Mg$_{4}$SnC$_{2}$Sb in P$\bar{6}$m2 was studied in BEEF-vdW, where its V/N equals 18.6 Å³ per atom.
Within PET-MAD-S 1.6 (machine-learned potential), TiNbPd4 in Cmmm (remark: doubtful: the cell and its end members may not have kept one structure) is found to have an energy of mixing ΔE$_{mix}$ (reference states: NbPd$_{2}$ and TiPd$_{2}$, both in space group I4/mmm) of 7.099 meV/atom.
Within DFT (PBEsol), NiPdO$_{2}$ in I4$_{1}$22 is found to have a heat of formation of -0.71 eV per atom.
Within rev-vdW-DF2, B2 ScZn in Pm$\bar{3}$m is found to have a bulk modulus B of 77 GPa.
Mg$_{2}$Zn$_{4}$S$_{3}$Te$_{3}$ in P3m1 was studied in SG4, where its heat of formation equals -0.63 eV per atom.
Within HSE06 hybrid DFT, MgTiRuIr in F-43m (+2% biaxial strain in the (111) plane, other dimensions held) is found to have a computed band gap E$_{g}$ of 0.00 eV.
Within vdW-DF2, Cs2F4InRb in P2/m (remark: doubtful) is found to have an orientationally averaged effective hole mass (harmonic average) of 1.817 m₀.
In$_{3}$GaPSb$_{3}$ in Pm was studied in HSEsol, where its V/N equals 30.1 Å³ per atom.
TaVIr$_{2}$ in I$\bar{4}$m2 was studied in r2SCAN meta-GGA, where its lowest optical phonon frequency at Γ (imaginary shown as negative) equals 110.6 cm^-1.
B2 CoGa (under biaxial strain of +3% in the (111) plane) was studied in DFT (PBEsol) (remark: without LO-TO splitting), where its top zone-centre optical mode equals 261 cm^-1.
Within DFT (PBEsol), Cd$_{2}$HgZnS$_{4}$ in Pmm2 is found to have a V/N of 23.3 Å³ per atom.
Within r2SCAN meta-GGA, Zr$_{2}$Cu$_{2}$GeSiSb$_{2}$ in P$\bar{4}$m2 is found to have a density of 7.316 g/cc, a nearest-neighbor distance averaged over all atoms of 2.714 Å, a unit-cell parameter a of 3.835 Å, a lattice parameter c of 10.09 Å and a ⟨d$_{NN}$⟩ (Sb site, 8-fold coordination) of 2.785 Å.
CaZrGeO$_{5}$ in C2/c (under biaxial strain of -1.6% in the (001) plane) was studied in r2SCAN meta-GGA (remark: without LO-TO splitting), where its top zone-centre optical mode equals 867 cm^-1.
Within DFT (PBEsol), NaK$_{3}$Br$_{4}$ in Cmmm is found to have a conduction-band effective mass of 0.36 m₀.
GaAl$_{4}$PSb$_{4}$ in R3m was studied in r2SCAN meta-GGA (remark: without LO-TO splitting), where its top zone-centre optical mode equals 421 cm^-1.
Ba$_{2}$S$_{3}$ in P$\bar{1}$ was studied in PET-OMat-S (machine-learned potential), where its heat of formation equals -1.58 eV per atom.
Within r2SCAN+SOC, BaPtZn$_{2}$ in R$\bar{3}$m is found to have a density of states N(E) averaged over approximately E$_{F}$ ± 0.2 eV of 0.503 states/eV per atom and a Fermi velocity averaged over the Fermi surface of 5.174 10⁵ m/s.
BiFrN2 in Fd-3m was studied in PET-MAD-S 1.6 (machine-learned potential), where its bulk modulus B equals 47 GPa.
Within SCAN+rVV10, alpha-tin(II) sulfide in Pnma (-2.25% uniaxial strain parallel to [010]) is found to have a V/N of 24.6 Å³ per atom. Experimentally, unstrained SnS (Pnma) has a volume of 24.31 Å³/atom (diffraction).
Within r2SCAN+SOC, YLiSSe in Cmm2 is found to have an orientationally averaged effective hole mass (harmonic average) of 0.489 m₀.
Within r2SCAN meta-GGA, LiYAuGa in F-43m is found to have a V/N of 19.6 Å³ per atom.
Within DFT (PBEsol), La$_{2}$AlCd in P4/mmm is found to have a lowest optical phonon frequency at Γ (imaginary shown as negative) of 78.26 cm^-1.
Within DFT (PBEsol), Na$_{4}$Ca$_{4}$AsP$_{3}$ in P$\bar{4}$3m is found to have a heat of formation of -0.82 eV per atom.
Within r2SCAN meta-GGA, Mg$_{2}$AgZnHg$_{2}$ in C2/m is found to have a heat of formation of -0.05 eV per atom.